{"formula": "tetragonal ordered Na0.5Li0.5Sn2Cl5", "sg": "I422, #97", "xc": "MACE-MPA-0 (machine-learned potential)", "remark": "without LO-TO splitting", "top zone-centre optical mode [cm^-1]": 256}
{"formula": "FeAgCu2", "sg": "I-4m2", "xc": "DFT-LDA", "remark": "without LO-TO splitting", "top zone-centre optical mode [cm^-1]": 261}
{"formula": "trigonal NbVInC", "sg": "P-3m1, #164", "xc": "SevenNet-l3i5 (machine-learned potential)", "remark": "without LO-TO splitting", "top zone-centre optical mode [cm^-1]": 598}
{"formula": "Pt2NiSn", "sg": "P4/mmm", "xc": "DFT-LDA", "remark": "without LO-TO splitting", "top zone-centre optical mode [cm^-1]": 211}
{"formula": "trigonal HfWSe4", "sg": "P-3m1, #164", "xc": "rVV10", "remark": "without LO-TO splitting", "top zone-centre optical mode [cm^-1]": 236}
{"formula": "tetragonal Ti2IrGe2", "sg": "P4/mbm, #127", "xc": "MACE-MPA-0 (machine-learned potential)", "remark": "without LO-TO splitting", "top zone-centre optical mode [cm^-1]": 267}
{"formula": "Lu3O", "sg": "P63/mcm", "xc": "r²SCAN", "remark": "without LO-TO splitting", "top zone-centre optical mode [cm^-1]": 472}
{"formula": "monoclinic ordered Rb1.5Na0.5AuSb", "sg": "Pm, #6", "xc": "GGA-PBEsol", "remark": "without LO-TO splitting", "top zone-centre optical mode [cm^-1]": 183}
{"formula": "cubic Ba2LaCoO6", "sg": "Fm-3m, #225", "xc": "MACE-MPA-0 (machine-learned potential)", "remark": "without LO-TO splitting", "top zone-centre optical mode [cm^-1]": 545}
{"formula": "trigonal Mg6Rh2Pt", "sg": "P-3m1, #164", "xc": "PET-OMAD-S (machine-learned potential)", "remark": "without LO-TO splitting", "top zone-centre optical mode [cm^-1]": 334}
{"formula": "orthorhombic MgRh4Ga3", "sg": "Cmmm, #65", "xc": "PET-OMAD-S (machine-learned potential)", "remark": "without LO-TO splitting", "top zone-centre optical mode [cm^-1]": 327}
{"formula": "C8H4I2O2", "sg": "C2/c", "xc": "rVV10", "remark": "without LO-TO splitting", "top zone-centre optical mode [cm^-1]": 3202}
{"formula": "cubic Zr6AgAu", "sg": "Pm-3, #200", "xc": "PET-MAD-S 1.6 (machine-learned potential)", "remark": "without LO-TO splitting", "top zone-centre optical mode [cm^-1]": 205}
{"formula": "zinc-blende GaN", "sg": "F-43m", "case": "-2.4% uniaxial strain along [110]", "xc": "GGA-PBEsol", "remark": "without LO-TO splitting", "top zone-centre optical mode [cm^-1]": 553, "experiment": "unstrained GaN (F-43m): highest zone-centre phonon = 552 cm⁻¹"}
{"formula": "hexagonal CsSnSb", "sg": "P63mc, #186", "xc": "MACE-MPA-0 (machine-learned potential)", "remark": "without LO-TO splitting", "top zone-centre optical mode [cm^-1]": 140}
{"formula": "Ti4Ge3O", "sg": "Cmmm", "xc": "MACE-MPA-0 (machine-learned potential)", "remark": "doubtful: it relaxed to a cell whose proportions differ from the given one's by over 8%; without LO-TO splitting", "top zone-centre optical mode [cm^-1]": 485}